Calculated properties

SrAl2HfO6 (R32), at 12 GPa by DFT (PBEsol) -> average volume per atom 9.6 A^3/atom
ZnHfO3 (R3c) by SevenNet-l3i5 (machine-learned potential) -> average volume per atom 11.9 A^3/atom
InTl₂I₃ (Cmmm) by DFT (PBEsol) -> average volume per atom 34.9 A^3/atom
Lu₂Rb₃P₃ (R3̄m) by PET-OMAD-S (machine-learned potential) -> average volume per atom 38.8 A^3/atom
Zr₂CSi (Pmmn), under 1.5 GPa pressure by PET-OMat-S (machine-learned potential) -> average volume per atom 16.1 A^3/atom
Fe5TiO8 (R-3m) by PET-OMat-S (machine-learned potential) (remark: not the ground state) -> average volume per atom 11.3 A^3/atom
K3MoF6 (Fm-3m) by MACE-MPA-0 (machine-learned potential) -> average volume per atom 19.6 A^3/atom
BaPSe₃ (P2₁/c) by DFT (PBEsol) -> average volume per atom 27.8 A^3/atom; vs measured: volume = 28.68 Å³/atom (diffraction)
Ti₂MoHfO₈ (Cmm2) by SevenNet-0 (machine-learned potential) -> average volume per atom 11.6 A^3/atom
rock-salt SnTe by PET-MAD-S 1.6 (machine-learned potential) -> average volume per atom 32.6 A^3/atom; vs measured: volume = 31.11 Å³/atom (diffraction)
ordered W₀.₅Mo₀.₅O₃ (Imma) by r2SCAN meta-GGA -> average volume per atom 14.1 A^3/atom
NiAs-type ZrTe (P6₃/mmc) by DFT (PBEsol) -> average volume per atom 23.2 A^3/atom; vs measured: volume = 22.49 Å³/atom (diffraction)
CsAuO2 (P63/mmc) by MACE-MPA-0 (machine-learned potential) -> average volume per atom 17.6 A^3/atom
ZrHf₄CN₄ (Imm2), (001)-plane biaxial strain: -2.4% by r2SCAN meta-GGA -> average volume per atom 11.4 A^3/atom
SnSiO4 (P-6m2) by SevenNet-l3i5+D3(BJ) (machine-learned potential) -> average volume per atom 22.7 A^3/atom
MgCuAsBr (P4/mmm) by DFT-LDA -> average volume per atom 18.7 A^3/atom
CaCO₃ (Pnma) by DFT (PBEsol) -> average volume per atom 12.3 A^3/atom; vs measured: volume = 11.35 Å³/atom (diffraction)
ordered Mg₀.₇₅Zn₀.₂₅O (R3̄m) by DFT (PBEsol) -> average volume per atom 9.6 A^3/atom
MgGe₃O₇ (C2) by DFT (PBEsol) -> average volume per atom 11.2 A^3/atom
thiospinel Co₂NiS₄, +1.5% axial strain in the [001] direction by PET-OMat-S (machine-learned potential) -> average volume per atom 14.6 A^3/atom
CsCl-type AlNi by RPBE -> average volume per atom 12.4 A^3/atom; vs measured: volume = 11.96 Å³/atom (diffraction)
ordered Sn₀.₂Si₀.₈C (I4̄m2) by DFT (PBE) -> average volume per atom 11.5 A^3/atom
rock-salt TbAs, (001)-plane biaxial strain: -0.75% by SevenNet-0 (machine-learned potential) -> average volume per atom 24.8 A^3/atom; vs measured: unstrained TbAs (Fm-3m): volume = 24.69 Å³/atom (diffraction)
MgHfTi2 (Pmm2), at 8 GPa by PET-OMAD-S (machine-learned potential) -> average volume per atom 17.3 A^3/atom
SrAg4Sb2 (R-3m) by SevenNet-l3i5 (machine-learned potential) -> average volume per atom 24.1 A^3/atom; vs measured: volume = 23.19 Å³/atom (295 K, diffraction)
TaTiO₄ (I4̄m2), +2% axial strain in the [100] direction by MACE-MPA-0 (machine-learned potential) -> average volume per atom 12.5 A^3/atom
ordered Sc₀.₅Ga₀.₅N (R3̄m) by DFT-LDA -> average volume per atom 10.1 A^3/atom
Sn₃As₂ (Pn3̄m) by MACE-MPA-0 (machine-learned potential) -> average volume per atom 30.8 A^3/atom
Zr₂HfS₆ (P3̄m1) by MACE-MPA-0 (machine-learned potential) -> average volume per atom 18.4 A^3/atom
Pt (Fm3̄m) by DFT (PBEsol) -> average volume per atom 15.1 A^3/atom; vs measured: volume = 15.08 Å³/atom (diffraction)
ordered Cd₀.₂Hg₀.₂Zn₀.₆S (R3m), (0001)-plane biaxial strain: -0.8% by WC -> average volume per atom 21.5 A^3/atom
PbMg₄SiO₈ (F4̄3m) by MACE-MPA-0 (machine-learned potential) -> average volume per atom 11.1 A^3/atom